First-principles data

Ta2AlC (space group P-3m1)
functional: DFT-r2SCAN
cell volume per atom: 14.5 Å³ per atom

ScFe2 (space group Fd-3m)
functional: DFT-r2SCAN
cell volume per atom: 14.5 Å³ per atom
measured: volume 14.53 Å³/atom (diffraction)

PdHf3Sb7 (space group Pnma)
functional: DFT-r2SCAN
cell volume per atom: 23.2 Å³ per atom

Ge2ClF3 (space group P212121)
functional: r2SCAN+rVV10
D_calc: 3.57 g/cc
crystal binding energy relative to isolated atoms: 3.90 eV atom⁻¹